Task: estimate the PBEsol result for vacancy-ordered double perovskite Rb2SnBr6 in Fm-3m (-1.5% biaxial strain in the (001) plane).
Answer: electron effective mass m* 0.29 m_0

Task: estimate the r2SCAN+SOC result for vacancy-ordered double perovskite Cs2SnCl6.
Answer: calculated smallest valence-to-conduction band gap at the same k-point 3.176 eV
Experimentally, it has an optical gap of 4.89 eV (powder, diffuse reflectance).

Task: estimate the revPBE result for NiFe in Pm-3m, no. 221.
Answer: E_form 0.04 eV per atom

Task: estimate the r²SCAN result for TaWO4 in Cmmm, no. 65.
Answer: N(E) within ~0.2 eV of EF 0.401 states/eV per atom

Task: estimate the r²SCAN result for ordered Ga0.5In1.5O3 in R3, no. 146 (remark: doubtful).
Answer: orientationally averaged effective hole mass (harmonic average) 1.644 m_0

Task: estimate the PBEsol+D3(BJ) result for WZ InAs (+2% [1-100] uniaxial strain) (remark: without LO-TO splitting).
Answer: maximum zone-center phonon frequency (no LO-TO splitting) 219 1/cm
Measurements on InAs (P63mc) find a highest zone-centre phonon of 217.2 cm⁻¹ (nanostructure, 78 K, Raman scattering).

Task: estimate the r²SCAN result for ScGaAl2Sb4 in P4/mmm, no. 123 (remark: without LO-TO splitting).
Answer: maximum zone-center phonon frequency (no LO-TO splitting) 242 1/cm

Q: What does PBEsol give for IrCu3 in Pmm2, no. 25 (fixed IrCo3 cell)?
A: The Fermi velocity averaged over the Fermi surface is 3.726 10⁵ m/s.

Task: estimate the PBE result for a sheet of Sc4SiOCl4 (remark: doubtful).
Answer: vacuum work function 4.32 eV

Q: What does PBE+D3(BJ) give for InNbS4 in P-6m2?
A: The average volume per atom is 20.2 Å^3/atom.

Q: What does PBE give for CoCu in P4/nmm, no. 129?
A: The N(E) within ~0.2 eV of EF is 0.863 states/eV per atom, the Fermi velocity averaged over the Fermi surface is 3.434 10⁵ m/s, the spin polarisation near the Fermi level is -60.29 % and the highest spin moment of any atom is 1.529 μ_B.

Q: What does LDA give for a sheet of BiSbTe3?
A: The ionization energy is 5.27 eV.